Simulation summary

[GGA-PBEsol] AgSn intermetallic in #156: volume per atom = 21.4 Å³ per atom
[GGA-PBEsol] ordered Ge₀.₁₂₅Si₀.₈₇₅ in #25, at p = 3 GPa: volume per atom = 19.7 Å³ per atom
[r²SCAN] CaCl2-type PtO₂, -2.4% equibiaxial strain in (001): volume per atom = 10.5 Å³ per atom
[Stillinger-Weber (force field)] Cd₆S₃Se₂Te in #156, +0.75% equibiaxial strain in (0001): volume per atom = 27.4 Å³ per atom
[PBE+D3(BJ)] indium gallium antimonide InGa₂Sb₃ in #44, -1% equibiaxial strain in (001): volume per atom = 30.8 Å³ per atom
[GGA-PBEsol] SnPbZrTiO₆ in #44: volume per atom = 13.4 Å³ per atom
[GGA-PBE] In₃N₂Sb in #119: volume per atom = 21.6 Å³ per atom
[PET-OMat-S (machine-learned potential)] ordered Zr₀.₅Ti₀.₅N in #166, at p = 10 GPa: volume per atom = 10.5 Å³ per atom
[GGA-PBE] SnSi3O8 in Cmmm, +1% biaxial strain in the (001) plane: volume per atom = 9.2 Å³ per atom
[GGA-PBE] Sr2TiN2Br2 in I4/mmm: volume per atom = 21.6 Å³ per atom
[PET-MAD-S 1.6 (machine-learned potential)] Ti6IrAu in Pm-3, +3% uniaxial strain along [001]: volume per atom = 16.4 Å³ per atom
[GGA-PBE] ordered Hf₀.₇₅Ti₀.₂₅O₂ in #115, at p = 4 GPa: volume per atom = 10.8 Å³ per atom
[GFN1-xTB (tight binding)] Ti in #229, at p = 10 GPa: volume per atom = 16.7 Å³ per atom [experiment: Ti (Im-3m) at ambient pressure: volume 17.68 Å³/atom (298 K, diffraction)]
[GGA-PBEsol] ordered Si₀.₅Ge₀.₅ in #187, -1.5% equibiaxial strain in (10-10): volume per atom = 20.9 Å³ per atom
[GGA-PBE] calcium aluminum zirconium oxide CaAl₂ZrO₆ in #155: volume per atom = 10.1 Å³ per atom
[r²SCAN] NaMgBi intermetallic in #129: volume per atom = 28.9 Å³ per atom
[GGA-PBEsol] Cu₅NiSn₂ intermetallic in #25: volume per atom = 13.6 Å³ per atom
[r2SCAN+rVV10] bismuth vanadium carbide BiVC₂ in #186: volume per atom = 17.2 Å³ per atom
[r²SCAN] GeBi₂SeTe₃ in #44: volume per atom = 33.5 Å³ per atom
[PET-OMat-S (machine-learned potential)] tantalum niobium vanadium nitride TaNbVN₃ in #187, ordering with P-6m2 symmetry, 14% of pairs unlike: volume per atom = 10.3 Å³ per atom
[PET-OMAD-S (machine-learned potential)] Mg₂AsI in #160: volume per atom = 31.2 Å³ per atom
[MACE-MPA-0 (machine-learned potential)] MgNd₂Cu₂ intermetallic in #127: volume per atom = 23.5 Å³ per atom [experiment: volume 23.26 Å³/atom (diffraction)]
[GGA-PBE] hcp Cu: volume per atom = 12.1 Å³ per atom [experiment: Cu (Fm-3m): volume 11.81 Å³/atom (diffraction)]
[GGA-PBEsol] zirconium silicide ZrSi in #194: volume per atom = 23.9 Å³ per atom [experiment: ZrSi (Cmcm): volume 17.49 Å³/atom (diffraction)]
[GGA-PBE] scandium yttrium nitride ScYN₂ in #123: volume per atom = 13.2 Å³ per atom
[PET-MAD-S 1.6 (machine-learned potential)] SbAl₅P₃As₃ in #8: volume per atom = 22.4 Å³ per atom
[EAM (force field)] Cu₃Ni intermetallic in #221: volume per atom = 11.6 Å³ per atom
[GGA-PBEsol] ordered Ga₁.₅Al₀.₅NP in #156: volume per atom = 15.3 Å³ per atom
[EAM (force field)] TiMo₂Ni₉ intermetallic in #160, uniaxial strain ε = -1% along [0001]: volume per atom = 11.9 Å³ per atom
[GGA-PBE] thallium lead copper oxide Tl₂Pb₂CuO₆ in #139: volume per atom = 15.5 Å³ per atom
[PBEsol+U] Pb2HfTiO6 in P4mm, +0.75% biaxial strain in the (100) plane: volume per atom = 13.5 Å³ per atom
[SevenNet-0 (machine-learned potential)] Ni4GeSi3 in R3: volume per atom = 11.8 Å³ per atom